Q: What does DFT (PBEsol) give for monoclinic Na₂YScSe₄ in P2/m?
A: The static dielectric constant is 16.

Task: estimate the OFR2 result for rhombohedral Pb₂MgSnTe₄ in R3̄m.
Answer: electron band mass 0.17 m₀

Q: What does HSE06 hybrid DFT give for trigonal Ge₄Si₃C in P3m1?
A: The calculated band gap is 0.0 eV.

Q: What does DFT (PBEsol) give for trigonal Co₃Ag₂Ru₃ in P3m1 (remark: not the ground state)?
A: The mean atomic volume is 13 Å^3/atom.

Task: estimate the r2SCAN+SOC result for tetragonal Au₂AgIn₂Sn in P4̄m2 (-2.25% biaxial strain parallel to (001)).
Answer: mean atomic volume 23 Å^3/atom

Q: What does SCAN+rVV10 give for cubic VPd₃ in Pm3̄m?
A: The magnetic moment per atom is 0.3 μ_B/atom.

Q: What does DFT-LDA give for TiRhAl2 in P4/mmm (on the lattice of TiAgAl2)?
A: The density of electronic states g(E) within roughly 0.2 eV on either side of the Fermi level is 0.653 states/eV per atom and the ⟨v_F⟩ is 3.586 10⁵ m/s.

Task: estimate the vdW-DF-cx result for KPN2 in Fd-3m (remark: doubtful).
Answer: hole effective mass m_h* harmonically averaged over directions 0.686 m₀

Q: What does HSE06 hybrid DFT give for LuInF4 in C2/c (remark: without LO-TO splitting)?
A: The highest Γ-point phonon frequency is 548 cm^-1.

Task: estimate the HSE06 hybrid DFT result for SrIrGe2 in R-3m.
Answer: c13 48.14 GPa, c33 91.95 GPa, c44 43.83 GPa, Voigt-Reuss-Hill Poisson ratio ν_VRH 0.329, aggregate compressional wave velocity V_P 3.949 km s⁻¹ and transverse acoustic velocity v_T in polycrystalline form 1.995 km s⁻¹

Task: estimate the r2SCAN0 result for δ-GaSe in P6₃mc (uniaxial [11̄00] strain of +2%).
Answer: calculated direct band gap 2.522 eV
Experiment gives GaSe (P63mc) a band gap of 3.0 eV (film, 2 layers, 77 K, scanning tunnelling spectroscopy).

Task: estimate the optPBE-vdW result for tetragonal Cu₈Ag in I4/mmm.
Answer: formation energy 0.0 eV per atom